First-principles data

crystal, symmetry, system, functional, result, expt.
B-Ta2O5, C2/c, at 3 GPa, r2SCAN, calculated direct band gap 3.937 eV, "Ta2O5 (Amm2) at ambient pressure: band gap = 4.0 eV (powder, diffuse reflectance)"
SrTiN2, I-42d, -, optB88-vdW, hole conductivity effective mass (directional harmonic mean) 1.356 m₀; Voigt–Reuss–Hill shear modulus 24.37 GPa; Young's modulus (Voigt–Reuss–Hill average) 67.63 GPa; elastic modulus C11 224.8 GPa; elastic modulus C12 68.56 GPa; elastic modulus C13 83.05 GPa, -